Simulation summary

1. MeOH adsorbed on Ir(111), with a quarter layer of O in fcc hollows (2×2), adsorbed without dissociation, 0.98/nm²: vdW-DF2 (remark: not checked against measurements) adsorption energy E_ads (negative = exothermic) -0.66 eV
2. the reaction Cu(P(CH3)3)(acac)* → Cu(acac)* + P(CH3)3* on Al-terminated θ-CuAl2(001), acac: acetylacetonate: harmonic transition-state theory on r2SCAN+rVV10//rev-vdW-DF2 (remark: the same calculation in rev-vdW-DF2 missed its lab check on barriers; a bond is so stretched that an adsorbate may be little more than its pieces; the barrier may be far too high, as the path may not begin at the reactant's lowest pose) log10(kf/s⁻¹) at 200 °C 3.5, log10(kf/s⁻¹) at 300 °C 5.1, log10(kf/s⁻¹) at 400 °C 6.2
3. wurtzite aluminum nitride, Ta interstitial (Ta_{i}): HSE nearest-neighbour Ta–N distance, charge state +5 1.96 Å, nearest-neighbour Ta–N distance, charge state +3 2.07 Å, nearest-neighbour Ta–N distance, charge state +2 2.18 Å, nearest-neighbour Ta–N distance, charge state +1 2.19 Å, nearest-neighbour Ta–N distance, charge state 0 2.26 Å, nearest-neighbour Ta–N distance, charge state -1 2.00 Å
4. zinc blende ZnO with Ca on 50% of the cation sites, stress-free, one quasi-random Zn24Ca24O48 cell: r2SCAN+rVV10 effective CN of Zn 4.0, average length of bonds to Zn 1.990 Å, effective CN of Ca 4.0, average length of bonds to Ca 2.220 Å, effective CN of O 3.7, average length of bonds to O 2.073 Å
5. NiW2B2 in #71, r2SCAN-relaxed structure, a < b < c: r²SCAN (ρ₀λ)_a, constant mean free path 17.1 ×10⁻¹⁶ Ω m², resistivity–mean free path product for transport along b, constant-λ approximation 17.6 ×10⁻¹⁶ Ω m², ρ₀λ product along c (constant mean free path approximation) 17.9 ×10⁻¹⁶ Ω m², ρ·λ (constant-MFP model, with ρ taken as 3/Tr σ) 17.6 ×10⁻¹⁶ Ω m²
6. [Cr(HO2)(H2O)5]²⁺ complex in water, octahedral, quartet, ligand bound by 1 O, protonated at O; ligand, in any protonation state: peroxide: B3LYP-D4/C-PCM with no outer waters maximum harmonic vibrational wavenumber 3800 1/cm
7. gas-phase abstraction Ir(MeCp)(chd) + H → Ir(cyclo[CH2CHCHCHCHCH])(MeCp) + H2, chd: 1,3-cyclohexadiene: transition-state theory with Eckart tunneling on PBE0-D3(BJ)//ωB97X-D3(BJ) (remark: not checked against measurements) log₁₀ of the second-order rate constant (cm³ molecule⁻¹ s⁻¹) in the infinite-pressure limit at 100 °C -11.6, log₁₀ of the second-order rate constant (cm³ molecule⁻¹ s⁻¹) in the infinite-pressure limit at 200 °C -11.5, log₁₀ of the second-order rate constant (cm³ molecule⁻¹ s⁻¹) in the infinite-pressure limit at 300 °C -11.3, log₁₀ of the second-order rate constant (cm³ molecule⁻¹ s⁻¹) in the infinite-pressure limit at 400 °C -11.2
8. bare (001) face of TiSi2 in the C54 structure (Strukturbericht notation), bis(tert-butylimido)bis(dimethylamido)molybdenum adsorbed, A = 1.57 nm² per cell: transition-state theory on rev-vdW-DF2//r2SCAN+rVV10 (remark: not checked against measurements; includes a rearrangement of the surface; the adsorbed molecule has a nearly broken bond; the slab has a lower form) Arrhenius activation energy of molecular desorption at 250 °C 3.30 eV, log10 of the first-order rate constant for molecular desorption in s⁻¹ at 150 °C -14.8, log10 of the first-order rate constant for molecular desorption in s⁻¹ at 250 °C -7.2, log10 of the first-order rate constant for molecular desorption in s⁻¹ at 350 °C -2.2, log10 of the first-order rate constant for molecular desorption in s⁻¹ at 450 °C 1.5
9. hydroxylated β-Ga2O3(010), with 5.8 terminal OH and 5.8 bridging OH per nm², after adsorbing 1.5 HF per nm², 1.37 nm² cell: r2SCAN+rVV10 (remark: from a provisional projection) bond-averaged F-Ga ICOHP for added F atoms with Ga coordination number 1 -5.74 eV, mean F-Ga bond order (ICOBI) for added F bonded to 1 Ga 0.48
10. the reaction Co(CO)3* → Co(CO)2* + CO* on Co(0001): RPBE//rev-vdW-DF2 (remark: this method puts whole depositions too far uphill; a ligand is bound by another atom than usual) reaction energy relative to isolated adsorbed species, without coadsorbate interactions -0.21 eV
11. gas-phase electron-impact dissociative ionization Mo(CO)2(NO) + e⁻ → CO⁺ + Mo(CO)(NO) + 2e⁻: CCSD(T)//ωB97X-D3(BJ) (remark: not checked against measurements; some of this molecule's thresholds have a large triples correction; spin-contaminated; a ground state's spin is unsure) thermochemical threshold at 0 K 15.53 eV
12. a-Si2N2O with mixed termination (1.7 NH2 + 3.4 OH + 3.4 NH per nm²), tricarbonyl(trimethylenemethane)ruthenium adsorbed, A = 1.18 nm² per cell: rev-vdW-DF2//r2SCAN+rVV10 (remark: not checked against measurements; one patch of a glass that a learned potential made; the slab has a lower form) E_ads of the molecule (negative = bound) -0.64 eV
13. dissociative electron attachment to gas-phase AsO2(OH) yielding AsO(OH)⁻ + O: ωB97M-V//ωB97X-D3(BJ) (remark: not checked against measurements) thermochemical threshold at 0 K 1.81 eV
14. Ru in P63/mmc, free-standing 1.71 nm thick (0001) film, 8 atomic layers, with 7.9 N atoms/nm² adsorbed in an ordered layer on the top face: PBEsol on rescaled r2SCAN geometries DOS(EF) normalised by the number of atoms in the conductor 0.917 states/(eV atom)
15. beta-silicon nitride, Si interstitial (Si_{i}), spin state with total moment 1 μB for defect charge +1 and 0 μB for defect charge 0: HSE (remark: the spin is unsure; such values missed their lab check) E(q = +1, Req of q = 0) − E(q = +1, Req of q = +1) 1.18 eV, dimensionless Huang–Rhys coupling constant S for the defect relaxing in charge state +1 from its charge 0 geometry 30, effective vibrational energy ħΩ of the charge +1 state along the +1/0 configuration coordinate 34 meV, E(q = 0, Req of q = +1) − E(q = 0, Req of q = 0) 0.75 eV, dimensionless Huang–Rhys coupling constant S for the defect relaxing in charge state 0 from its charge +1 geometry 16, effective vibrational energy ħΩ of the charge 0 state along the +1/0 configuration coordinate 39 meV
16. a-Al2O3 surface, no adsorbates, reaction AlCl3(NH3)* + NH3(g) → AlCl3(NH3)2* at a top Al atom (originally bonded to 3 O), surface area of 1.11 nm² per cell: rev-vdW-DF2//r2SCAN+rVV10 (remark: not checked against measurements; a state may be metastable; one patch of a glass that a learned potential made) ΔE_uptake of the ligand -0.85 eV
17. In2RhLi in #225: r²SCAN (remark: not checked against measurements) open-sheet share of the Fermi surface area 84 %, closed hole pockets, proportion of FS area 16 %
18. clean (111) surface of platinum, reaction [C5H14NSi]* + MoO2Cl2 → Cl* + [C5H14NSi]MoO2Cl* at a full inhibitor layer of (dimethylamino)trimethylsilane (bound by SiMe3(NMe2) → SiC5H14N* + ½ H2; 1.8 per nm²), lateral cell area 1.67 nm², under 10 Pa of gas: transition-state theory on r2SCAN+rVV10 (remark: not checked against measurements; from a constrained structure, not a true saddle; the top may be a constrained point on the way into the layer; with estimated vibrations) log10(ν / s⁻¹) of the reaction out of the adsorbed state at 400 °C 12.6, log10 of the first-order rate constant for reaction of the adsorbed species, in s⁻¹, at 400 °C 10.4
19. CN adlayer on the Al-terminated γ-TiAl(110) surface, in-plane cell area 1.37 nm²: rev-vdW-DF2 (remark: not checked against measurements) average formation energy ΔE_form per adsorbed species at 0.7 adsorbates/nm², with gaseous CH4, NH3 and H2 as references 1.34 eV, average formation energy ΔE_form per adsorbed species at 2.9 adsorbates/nm², with gaseous CH4, NH3 and H2 as references 1.21 eV
20. an O vacancy with added S near the interface of amorphous SiO2 on amorphous InGaZnO4 (model 2), 1.3 Å into the amorphous InGaZnO4 from interface 2: HSE (remark: one site in one model; its depth differs with its charge) net magnetic moment (spin only) in charge state +2 0.00 Bohr magnetons, shortest bond length of the S atom, to O, charge state +2 1.666 Å, net atomic charge on the S atom from IAO population analysis, charge state +2 0.20 e
21. amorphous indium-zinc oxide with a cation ratio of In:Zn = 1:3: r²SCAN (remark: a learned potential made the glass) fraction of O atoms with coordination number 3 8 %, fraction of O atoms with coordination number 4 87 %, fraction of O atoms with coordination number 5 4 %
22. clean (110) surface of tungsten, bis(tert-butylimido)bis(dimethylamido)molybdenum adsorbed on a full inhibitor layer of aniline (bound by aniline → C6H6N* + ½ H2; 2.0 per nm²), less one molecule per cell,, A = 1.48 nm² per cell: r2SCAN+rVV10 closest Mo···W contact, Mo of the molecule to W of the surface 3.13 Å, closest N···W contact, N of the molecule to W of the surface 2.24 Å, Δz of the precursor's Mo from the undisturbed layer's top heavy atom, positive above it 0.7 Å, net Bader charge of the adsorbed molecule -0.54 e
23. gas-phase reaction HfCl3(NCO) → HfCl3 + NCO: a collision-limit estimate on r2SCAN-D4//PBE0-D3(BJ) (remark: not checked against measurements) upper bound on log10(k∞/s⁻¹) at 200 °C -37.8, upper bound on log10(k∞/s⁻¹) at 300 °C -28.0, upper bound on log10(k∞/s⁻¹) at 400 °C -21.1
24. first intermediate (IM1) of the aqueous B(OH)2-OB(OH)2 + HF reaction (B–O cleavage, B2O3 cluster model), 3 further explicit waters, etchant at 1 mol/L, associative path; at this point: adduct: ωB97M-V/SMD//B3LYP-D4 B-O WBO (bond to leaving group) 0.75, intrinsic atomic orbital partial charge on the central boron atom 0.95 e, IAO atomic charge on the departing O atom -0.76 e, B–F Wiberg index for the newly created bond 0.68
25. B2H6 adsorbed on hydroxylated wurtzite ZnO(10-10), with 3.0 terminal OH, 3.0 bridging OH and 3.0 H2O per nm², adsorbed without dissociation, 0.75/nm²: r2SCAN+rVV10 (remark: not checked against measurements; at best metastable, as a reacted form is lower in r2SCAN+rVV10) adsorption energy E_ads (negative = exothermic) -0.35 eV
26. gas-phase dissociative electron attachment e⁻ + SiEtCl2 → SiEtCl⁻ + Cl: CCSD(T)//ωB97X-D3(BJ) (remark: not checked against measurements) thermochemical threshold at 0 K 2.43 eV
27. bare (100) face of TiN vs. amorphous HfO2 with 6.7 OH per nm², initial uptake of TiCl4 with no inhibitor, gas-phase precursor at a pressure of 10 Pa: transition-state theory on rev-vdW-DF2//r2SCAN+rVV10 (no better than guessing on published processes) (remark: this method missed its lab check on sticking probabilities; first steps on ideal surfaces, not a film's selectivity; one patch of a glass that a learned potential made; this approach missed its lab check on selectivity; uptake on HfO2 may be too high; uptake on TiN(100) may be too high) log10 of the uptake rate on TiN(100) over that on HfO2 at 150 °C 0.0, log10 of the uptake rate on TiN(100) over that on HfO2 at 250 °C 0.0, log10 of the uptake rate on TiN(100) over that on HfO2 at 350 °C 0.0
28. amorphous In-Ga-Zn oxide (In:Ga:Zn = 1:1:2), O atom (bonded to 1 In and 3 Zn at 1.97 to 2.11 Å), defect-free, quenched sample 3: r2SCAN with semicore states (remark: such values missed their lab check; a learned potential made the glass) electric quadrupole coupling constant C_Q of the O-17 nucleus 3.19 MHz
29. 3C-SiC:Bi (F-43m, [Bi] = 1.8×10²¹ cm⁻³, 3.7% of C sites), regularly spaced neutral dopants, constrained to the pristine r2SCAN cell, no SO coupling: HSE06 on r2SCAN geometries (remark: this method missed its lab check) optical effective mass for the same electron doping modeled by a rigid Fermi-level shift in the undoped host 0.371 m0, unscreened Drude plasma frequency of the pure host with equivalent rigid-band electron doping 2.58 eV
30. WRh3 in P63/mmc: r²SCAN a-axis length 5.467 Å, c 4.341 Å; vs measured: a = 5.453, c = 4.35 Å (diffraction)
31. N-for-O substitution in amorphous Ga-Zn oxide with 1 Ga to every 2 Zn, Fermi level at the conduction band edge, reference states ½N2 and ½O2, oxygen site with original nearest neighbors Ga (1.89 Å) and Zn (1.96, 2.01, 2.02 Å): HSE (remark: a learned potential made the glass; not checked against measurements, and a related check on crystals missed; one site in one model) ΔEf (charge +1) 5.48 eV, ΔEf (charge -1) 3.78 eV
32. amorphous MgSiO3, reaction Mg-O + HF → Mg-F + H-O of one molecule with one Mg-O bond, at one 2.02 Å bond picked for a low product, with the attacked Mg bonded to 5 O, and the leaving O to 1 Si and 2 Mg at angles of 91° and 137° to the bond, with the molecule beside it, before it reacts: r2SCAN+rVV10 (remark: a learned potential made the glass; other bonds change too) distance of the departing oxygen atom from the attacked magnesium atom 2.04 Å, distance between the attacked Mg and the F of the molecule 1.93 Å, separation between the incoming molecule's F and the transferred H 1.19 Å, O(leaving)–H(transferred) distance 3.74 Å